Calculated properties

PET-OMat-S (machine-learned potential) predicts that orthorhombic SmBaGe2 (space group Cmcm) has a lowest optical phonon at the zone centre (negative if imaginary) of 54.46 cm⁻¹. HSE06+D3(BJ) gives Sb2S2Se (space group R3m) a volume of 23.7 Å³/atom. rVV10 gives triclinic C28H30O2S2 (space group P-1) (at 2 GPa) a computed band gap of 0.44 eV. PBEsol predicts that IrNi3Ge2Si2 (space group Pm) (+1.2% uniaxial strain along [001]) has a density of states within about 0.2 eV of the Fermi level of 0.283 states/eV per atom, an energy relative to the unstrained cell of 0.891 meV/atom and a uniaxial stress, positive in tension of 1.848 GPa. MACE-MPA-0 (machine-learned potential) predicts that Ni8Al2P (space group Immm) (+2.4% uniaxial strain along [100], other dimensions held) has an energy relative to the unstrained cell of 5.870 meV/atom and a uniaxial stress, positive in tension of 6.584 GPa. PBEsol predicts that tetragonal PtFe8 (space group I4/mmm) (FM spin arrangement) has a net moment of 2.24 μB/atom. PET-MAD-S 1.6 (machine-learned potential) gives Si (space group C2/m) a volume of 21.0 Å³/atom. In the lab, Si (Fd-3m) shows a volume of 20.02 Å³/atom (diffraction). r2SCAN predicts that Cd2Ge2Sb3P (space group C2) (on the lattice of Zn2Ge2Sb3P) has a computed band gap of 0.57 eV. r²SCAN+rVV10 gives monoclinic AlGa2Ni6 (space group C2/m) (remark: doubtful: it includes the strain energy of another functional's geometry) an energy of formation of -0.29 eV/atom. HSEsol gives cubic TaKO3 ((110) biaxial strain, ε = -0.5%) a computed smallest direct gap of 4.049 eV. In the lab, unstrained TaKO3 (Pm-3m) shows a smallest direct gap of 4.35 eV (single crystal, spectroscopic ellipsometry). revTPSS gives B1 SrO a mean electron mass of 0.50 m_e. Experimentally, it has an electron mass of 0.77 m_e (polaron, Hall mobility). r²SCAN+D3(BJ) predicts that triclinic C5H6N2O5 (space group P-1) ((001) biaxial strain, ε = +2.4%) has a volume of 9.2 Å³/atom. As measured, unstrained C5H6N2O5 (P-1) has a volume of 9.51 Å³/atom (298 K, diffraction). SCAN+rVV10 predicts that PbMn2F6 (space group P-31m) (spins alternating (11-20) planes) has a largest spin moment on one atom of 4.594 μB and an energy relative to the ferromagnetic start of 3.61 meV per Mn atom. PBEsol predicts that rhombohedral PbSrO3 (space group R-3c) has a volume of 14.8 Å³/atom. In experiments on PbSrO3 (Pnma), the volume is 14.54 Å³/atom (diffraction). WC predicts that cubic AlNiCoTi (space group F-43m) (remark: doubtful) has a net moment of 0.19 μB/atom. PBEsol gives LiAg2TaSe4 (space group C2) an energy of formation of -0.40 eV/atom.